[r2SCAN] NbRuCuAl (No. 47), +2.4% biaxial strain in the (001) plane: atomic volume = 14.9 Å³ per atom
[PBEsol] SiGeO4 (No. 109): atomic volume = 8.6 Å³ per atom
[GFN1-xTB (tight binding)] InGaAl2P4 (Pm), +6.75% shear strain between [001] and [100]: strain energy = 8.948 meV atom⁻¹, shearing stress = 1.853 GPa
[GW (G0W0@PBE)] cubic calcium zirconium oxide, at 3 GPa: theoretical lowest direct band-gap energy E_dir = 5.461 eV
[PBEsol] rutile vanadium dioxide (No. 136), started as P21/c: theoretical bandgap = 0.00 eV [observed: VO2 (P21/c): band gap = 0.6 eV]
[r2SCAN] Hf4ZrSe10, isolated sheet, +1.2% biaxial strain in its plane: ionisation energy = 6.06 eV
[PBEsol] SnGe4SiN8 (No. 6), -2.4% uniaxial strain along [100], other dimensions held: theoretical bandgap = 2.06 eV
[MS2] rock-salt lead(II) telluride (remark: without LO-TO splitting): highest phonon wavenumber at q = 0 (without LO–TO splitting) = 39 1/cm [observed: highest zone-centre phonon = 31.69 cm⁻¹ (300 K, zone-centre TO phonon)]
[AM05] Rb2PtC2 (No. 164) (remark: without LO-TO splitting): highest phonon wavenumber at q = 0 (without LO–TO splitting) = 1785 1/cm [observed: highest zone-centre phonon = 1833 cm⁻¹ (powder, Raman)]
[PBE] TiNbO4 (R-3m): atomic volume = 10.0 Å³ per atom
[LDA] selenium (Se) (No. 152): lowest Γ-point phonon frequency excluding acoustic modes (imaginary reported as negative) = 135.7 1/cm
[PBE] Li2HfWO6 (No. 5), -0.8% uniaxial strain along [001] (remark: doubtful): average electron effective mass = 2.77 m_e
[PBE] La2ScTiO6 (No. 123), at 2 GPa: unit-cell parameter a = 4.005 angstrom, lattice constant c = 7.995 angstrom, density ρ = 6.042 g/cm3, avg. NN distance rNN = 2.149 angstrom, shortest bond length from O to its first coordination sphere = 1.942 angstrom, longest center-to-vertex distance in the O coordination polyhedron = 2.055 angstrom
[r2SCAN] Cs2AuTlI6 (No. 123), at 8 GPa: volume change = -20.48 %
[MS2] Sc4CdPb (No. 187): theoretical bandgap = 0.00 eV
[PBE] SnGe2SiO8 (No. 35), +2% biaxial strain in the (001) plane: harmonic mean of the directional hole effective masses = 1.479 m_e, strain energy = 6.991 meV atom⁻¹, mean in-plane normal stress in the tension-positive convention = 5.732 GPa
[MACE-MPA-0 (machine-learned potential)] Co3PdGeSi3 (R3) (remark: without LO-TO splitting): highest phonon wavenumber at q = 0 (without LO–TO splitting) = 371 1/cm
[optB88-vdW] LiAuO (Fddd), -1.5% uniaxial strain along [100] (remark: doubtful: it relaxed to a cell whose proportions differ from the given one's by over 8%): theoretical bandgap = 0.60 eV
[HSE06] LuBi2FeO6 (No. 148), at 20 GPa: maximum atom-resolved spin moment = 0.882 μB
[PET-MAD-S 1.6 (machine-learned potential)] In2GaAl2Sb5 (No. 160): lowest Γ-point phonon frequency excluding acoustic modes (imaginary reported as negative) = 27.84 1/cm
[r2SCAN] In2GaAlO6 (No. 8): unit-cell parameter a = 12.14 angstrom, b-axis lattice constant = 3.123 angstrom, lattice constant c = 6.407 angstrom, density ρ = 6.017 g/cm3, avg. NN distance rNN = 1.936 angstrom, ∠(a, c) of the conventional cell = 106.3 degrees
[HSE06@PBE] Al3BN4 (P3m1), at 4 GPa: theoretical bandgap = 5.97 eV
[BLYP+D3] K2Au2I3Cl3 (No. 42): average electron effective mass = 0.15 m_e
[EAM (force field)] NiAl7 (No. 187), +2.25% biaxial strain in the (0001) plane, other dimensions held (remark: doubtful: it relaxed to a cell whose proportions differ from the given one's by over 8%): strain energy = 8.984 meV atom⁻¹, mean in-plane normal stress in the tension-positive convention = 3.799 GPa
[LAK] HfV (No. 187) (remark: doubtful: it includes the strain energy of another functional's geometry): enthalpy of formation = 0.36 eV/atom
[PBEsol] ScAlO3 (Cm), +1.5% biaxial strain in the (100) plane: theoretical bandgap = 3.97 eV
[PBE] BaSr3Pb4 (No. 8), +1% biaxial strain in the (001) plane, other dimensions held: electronic density of states near the Fermi level (within about 0.2 eV) = 0.463 states/eV per atom, strain energy = 1.464 meV atom⁻¹, mean in-plane normal stress in the tension-positive convention = 0.658 GPa
[SevenNet-0 (machine-learned potential)] CoNi4Si10 (No. 166): atomic volume = 13.3 Å³ per atom
[PBEsol] KCoF3 (P4/mmm), -2% uniaxial strain along [100]: magnetic moment = 0.00 Bohr magnetons per atom
[PBEsol] rhombohedral lanthanum aluminum oxide (No. 167), on the lattice of YAlO3 (remark: without LO-TO splitting): highest phonon wavenumber at q = 0 (without LO–TO splitting) = 841 1/cm
[GFN1-xTB (tight binding)] SiC (P63/mmc): elastic constant C44 = 93.97 GPa
[PBE] LiBaB3S6 (Cc): unit-cell parameter a = 15.21 angstrom, b-axis lattice constant = 8.904 angstrom, lattice constant c = 8.490 angstrom, density ρ = 2.402 g/cm3, avg. NN distance rNN = 1.990 angstrom, ∠(a, c) of the conventional cell = 117.4 degrees [observed: a = 15.116, b = 8.824, c = 8.179 Å (diffraction, on the paper's own axes)]